Calculated properties

Y₁₀Ga₃Sb₃ [P-62m, No. 189] was studied in r2SCAN, where its net spin moment equals 0.06 μB per atom.
Sr2CrSbO6 [Fm-3m] was studied in r2SCAN+U, where its net spin moment equals 0.00 μB per atom.
CsYVBr6 [P312] was studied in r2SCAN+U+rVV10, where its net spin moment equals 0.33 μB per atom.
Within r2SCAN+rVV10, Zr₃SBr₇ [P3m1, No. 156] is found to have a net spin moment of 0.00 μB per atom.
Within r2SCAN, La₃Zn₂Sn₂ [Immm, No. 71] is found to have a net spin moment of 0.00 μB per atom.
Mg₂MnRhAs₂ [Ibam, No. 72] was studied in r2SCAN, where its net spin moment equals 0.00 μB per atom.
Within r2SCAN, CrFeCoSi [F-43m] is found to have a net spin moment of 0.75 μB per atom. Experimentally, CrFeCoSi (alloy, Fm-3m) has a saturation moment per atom of 0.705 μB (saturation magnetization).
IrVO5 [C2/c] was studied in r2SCAN, where its net spin moment equals 0.00 μB per atom.
Within r2SCAN, Y2CoNiZn [Imm2] is found to have a net spin moment of 0.00 μB per atom.
Within r2SCAN, Pd₅Pt₂Cu [I4/mmm, No. 139] is found to have a net spin moment of 0.00 μB per atom.
Within r2SCAN+U, Ba₂CoRuO₆ [C2/m, No. 12] is found to have a net spin moment of 0.00 μB per atom.
Zr₄NiZn₃ [P4/mmm, No. 123] was studied in r2SCAN, where its net spin moment equals 0.00 μB per atom.
Fr₂NaCrCl₆ [Fm-3m, No. 225] was studied in r2SCAN+U+rVV10, where its net spin moment equals 0.00 μB per atom.
Within r2SCAN, Ti₆NbBi [Amm2, No. 38] is found to have a net spin moment of 0.00 μB per atom.
Within r2SCAN+U, Li₂CaMoF₈ [I-4, No. 82] is found to have a net spin moment of 0.17 μB per atom.
Y₆ScIn₂ [C2/m, No. 12] was studied in r2SCAN, where its net spin moment equals 0.00 μB per atom.